formula & space group & system & observed & method & result \\
\hline
ZrIr2Zn & Cmcm & (110) surface & - & r2SCAN meta-GGA & work function Φ 4.8 eV \\
Mg4Rh7P6 & Im-3m & - & volume = 14.18 Å³/atom (diffraction) & r2SCAN meta-GGA & cell volume per atom 14 Å³/atom \\
HfSiO4 & I41/amd & - & volume = 10.73 Å³/atom (diffraction) & DFT (PBEsol) & cell volume per atom 11 Å³/atom \\
(110) NaB13C2 surface & Imma, #74 & - & - & r2SCAN meta-GGA & surface energy 2.8 J m-2 \\
PtCu2Si3 & P6_3/mmc, #194 & - & - & r2SCAN meta-GGA & cell volume per atom 14 Å³/atom \\
NaSn6Ge24MoTe32 & P1, #1 & - & - & r2SCAN+rVV10 & cell volume per atom 28 Å³/atom \\
(112) Zr3As surface & Cmcm, #63 & - & - & r2SCAN meta-GGA & surface energy 1.8 J m-2 \\
TaMo7Ge16 & I4/mmm, #139 & - & - & r2SCAN meta-GGA & E_form -0.1 eV atom⁻¹ \\
Rb2CaTeO4F2 & I4/mmm, #139 & - & - & r2SCAN meta-GGA & magnetic moment 0.0 μB/atom \\
Mg16PdTi15O48 & R3, #146 & - & - & r2SCAN meta-GGA & theoretical density 4.03 g/cm^3; energy above the convex hull of competing phases 27 meV per atom; cohesive energy of the solid 6.08 eV atom⁻¹ \\
(0001) TaNb8C3P5SBr surface & P3m1, #156 & - & - & r2SCAN+D4 & surface energy 0.2 J m-2 \\
TlGeAsO6 & P2/m & - & - & r2SCAN+rVV10 & E_form -1.4 eV atom⁻¹ \\
(30-32) Zr3CuBe5 surface & P-62m, #189 & - & - & r2SCAN meta-GGA & work function Φ 3.7 eV \\
Th3Si2 & P4/mbm, #127 & - & - & r2SCAN meta-GGA & shear modulus of elasticity 52 GPa; elastic modulus 132 GPa \\
Y2HfN3 & C2/m & - & - & r2SCAN meta-GGA & E_form -2.0 eV atom⁻¹ \\
Ta7N9 & C2/m, #12 & - & - & r2SCAN meta-GGA & E_form -1.2 eV atom⁻¹ \\